{"formula": "uranium oxyselenide (UOSe)", "sg": "P4/nmm, #129", "xc": "r2SCAN", "volume [Å³/atom]": 18.0, "lab value": "volume = 17.70 Å³/atom (diffraction)"}
{"formula": "AgAl5S8", "sg": "C2", "xc": "r2SCAN+rVV10", "volume [Å³/atom]": 21.1}